DFT results

crystal	symmetry	system	expt.	theory	calculated bandgap energy [eV]
rhombohedral titanium diselenide	No. 166	(0001)-plane biaxial strain: +2.4%, cell clamped out of plane	unstrained TiSe2 (P-3m1): band gap = 0.07 eV	r2SCAN+D3(BJ)	0.0
cubic Hf6InGaN (hafnium indium gallium nitride)	No. 216	-	-	r2SCAN	0.0
CsRb2ReO4	P-42c	-	-	r2SCAN	2.4
rhombohedral In2Ga3Al2As7 (indium gallium aluminum arsenide)	No. 160	using the In2Ga3Al2P7 cell parameters	-	HSE06	1.4
wurtzite cadmium oxide	No. 186	optimized starting from the Cmc2_1 phase	CdO (Fm-3m): band gap = 0.84 eV (100 K, thermoreflectance)	LDA	0.0
tetragonal CsNaOsO4 (cesium sodium osmium oxide)	No. 82	uniaxial [001] strain of -1%	-	SCAN+rVV10	1.3
Y2AlCo3	R-3m	on the lattice of Y2FeCo3	-	LDA	0.0
tetragonal SrSc2S4 (strontium scandium sulfide)	No. 97	-	-	HSE06	2.8